We ran HSE06+D3 on BaS2 (space group P63/mmc, #194) and found that its calculated bandgap is 3.11 eV. When BaS2 (C2/c) is measured, the band gap is 2.7 eV (film, 295 K, optical transmission).
When Ca16Hf15TeO48 (space group P1, #1) is calculated with hybrid DFT (HSE06), the calculated bandgap is 4.13 eV.
When Rb31BaLaTi7O32 (space group P1, #1) is calculated with r²SCANh, the calculated bandgap is 3.38 eV.
When Ba16Hf15TeO48 (space group R3m, #160) is calculated with hybrid DFT (HSE06), the calculated bandgap is 3.43 eV.
When NaCaSbO4 (space group Pbcn) is calculated with hybrid DFT (HSE06), the calculated bandgap is 4.44 eV.
When Cd15Ga16SnO16N16 (space group P1, #1) is calculated with hybrid DFT (HSE06), the calculated bandgap is 0.35 eV.
When CuPt-ordered InGaP2 is calculated with r²SCANh, the calculated bandgap is 1.60 eV. Experimentally, it has a band gap of 1.85 eV (CuPt-ordered, 298 K, ordered alloy, smallest gap observed).
We ran DFT (r2SCAN) on Ta5Fe5Ru5Ga3Al2 (space group P4/nmm, #129) and found that its calculated bandgap is 0.00 eV.
When MoReB4 (space group P-6m2, #187) is calculated with DFT (r2SCAN), the calculated bandgap is 0.00 eV.
When Mg3Al4O9 (space group P-1, #2) is calculated with hybrid DFT (HSE06), the calculated bandgap is 6.79 eV.
We ran hybrid DFT (HSE06) on CaLa2SnO6 (space group P21/c, #14) and found that its calculated bandgap is 5.93 eV.
When RbKCu2Te2 (space group Cm, #8) is calculated with HSE06 with spin-orbit coupling, the calculated bandgap is 1.24 eV.
When Y2O3 (space group R-3c, #167) is calculated with hybrid DFT (HSE06), the calculated bandgap is 6.10 eV. When Y2O3 (Ia-3) is measured, the band gap is 5.6 eV (approximate value).
We ran DD-r²SCANH with spin-orbit coupling on SiPSe (space group C2, #5) and found that its calculated bandgap is 2.95 eV.
When rock-salt PbS is calculated with hybrid DFT (HSE06), the calculated bandgap is 0.81 eV. Experiment gives it a band gap of 0.4 eV (galena).
When Ca3NF3 (space group Pm-3m, #221) is calculated with r²SCAN+rVV10, the calculated bandgap is 2.50 eV.
When Sr16Cr7W8SbO48 (space group P1) is calculated with r²SCAN+U, the calculated bandgap is 0.76 eV.
When CdIn6SnP8 (space group F-43m) is calculated with hybrid DFT (HSE06), the calculated bandgap is 0.66 eV.
We ran hybrid DFT (HSE06) on HfZrO4 (space group P-4m2) and found that its calculated bandgap is 5.95 eV.
We ran DFT (r2SCAN) on La5Mg (space group P4/mmm, #123) and found that its calculated bandgap is 0.00 eV.
When Cd3SiO4F2 (space group Pnma, #62) is calculated with evGW0, the calculated bandgap is 4.87 eV.
When KZn5V5O17(SO4) (space group P1, #1) is calculated with r²SCANh, the calculated bandgap is 3.82 eV.
We ran r²SCANh on PbGe15O32 (space group C2) and found that its calculated bandgap is 3.50 eV.
We ran hybrid DFT (HSE06) on Cu3AsSeS3 (space group Cm, #8) and found that its calculated bandgap is 0.40 eV.